Calculated properties

According to PET-OMat-S+D3(BJ) (machine-learned potential), Ga4SSe3 (space group P3m1) has a lowest optical phonon at the zone centre (negative if imaginary) of 18.91 cm⁻¹.
At the r2SCAN+rVV10 level, Al7Nb3Ni2 (space group Fmmm) shows a theoretical band gap of 0.00 eV.
At the GGA-PBEsol level, In3N4Sc (space group P3m1) shows a volume of 15.1 Å³ per atom.
According to GGA-PBE, Ir7Si6V4 (space group Im-3m) has a magnetic moment of 0.31 μB per atom.
At the GGA-PBEsol level, rubidium tellurite (space group C2/m) ((010) in-plane biaxial strain of +1%) shows a lattice constant a of 11.74 Å, a lattice constant b of 6.399 Å, a lattice constant c of 7.529 Å, a density of 4.093 g/cm³, a mean distance to the nearest neighbour of 2.208 Å and a shortest distance from O to its first shell of neighbours of 1.871 Å.
According to PET-MAD-S 1.6 (machine-learned potential), CoGe2 (space group Cmce) has a volume of 14.0 Å³ per atom.
According to RPBE, CuS2Sc (space group P3m1) (uniaxial strain ∥ [0001]: -1.6%) has a volume of 18.9 Å³ per atom. In the lab, unstrained CuS2Sc (P3m1) shows a volume of 18.40 Å³/atom (diffraction).
According to MACE-MPA-0+D3(BJ) (machine-learned potential), 1T-HfSe2 (space group P-3m1) (+3.6% shear strain between [11-20] and [0001]) has a lowest optical phonon at the zone centre (negative if imaginary) of 120.7 cm⁻¹.
According to HSE06@PBE, defect chalcopyrite zinc selenogallate (space group I-4) has a theoretical band gap of 2.21 eV. In the lab, it shows a band gap of 2.2 eV (defect chalcopyrite, 298 K, approximate).
At the DFT-LDA level, Br3I3Rb2S (space group R3m) (sheared by +1.5% between the [0001] and [1-100] axes) shows a hole mass (harmonic mean over directions) of 0.721 m_e, an energy relative to the unstrained cell of 0.130 meV/atom and a shear stress of 0.117 GPa.
According to r2SCAN meta-GGA, Ag9AuIn2 (space group Cmmm) (under 3 GPa) has a volume of 17.6 Å³ per atom.
According to r2SCAN meta-GGA, NaLiTa2O6 (space group Cmmm) has a formation energy of -2.90 eV per atom.
At the r2SCAN meta-GGA level, SD-Li2NO2P ((010) in-plane biaxial strain of +2%) shows a static dielectric constant of 6.6.
According to r2SCAN meta-GGA, CrMoO6Sr2 (space group P4/mmm) (remark: not the ground state; doubtful) has a magnetic moment of 0.20 μB per atom.
At the r2SCAN+D3(BJ) level, HfZrSe3Te (space group P3m1) (+1% biaxial strain in the (0001) plane) shows a lattice constant a of 3.853 Å, a lattice constant c of 12.62 Å, a density of 6.491 g/cm³, a mean distance to the nearest neighbour of 2.719 Å, a shortest distance from Se to its first shell of neighbours of 2.659 Å and a longest distance from Se to its first shell of neighbours of 2.705 Å.
According to DFT-LDA, GeSn (space group Imm2) has a density of states within about 0.2 eV of the Fermi level of 0.092 states/eV per atom.
According to DFT-LDA, Ir2PtPdSi4 (space group Pm) has a volume of 14.2 Å³ per atom.
According to PBE0, GaIn3Se3Te (space group P3m1) (uniaxial strain ∥ [11-20]: +2%) has a theoretical band gap of 1.49 eV.
At the GGA-PBEsol level, NiPtS2 (space group Pmmm) ((001) in-plane biaxial strain of +3%) shows a longest distance from Ni to its first shell of neighbours of 2.181 Å and a strain normal to the (001) plane of -2.372 %.
According to rev-vdW-DF2, boron monophosphide (space group P-6m2) has a lowest optical phonon at the zone centre (negative if imaginary) of 42.69 cm⁻¹.
At the GFN1-xTB (tight binding) level, Ru11Ta (space group R32) shows a volume of 14.1 Å³ per atom.
At the GGA-PBEsol level, AlGa3In2P6 (space group Cm) ((100)-plane biaxial strain: +1.6%, cell clamped out of plane) shows a theoretical band gap of 1.01 eV.
According to r2SCAN meta-GGA, AuPdSn8 (space group C222) has a formation energy of -0.06 eV per atom.
According to PBE+D3(BJ), Mo3S8W (space group Imm2) has a formation energy of -0.99 eV per atom.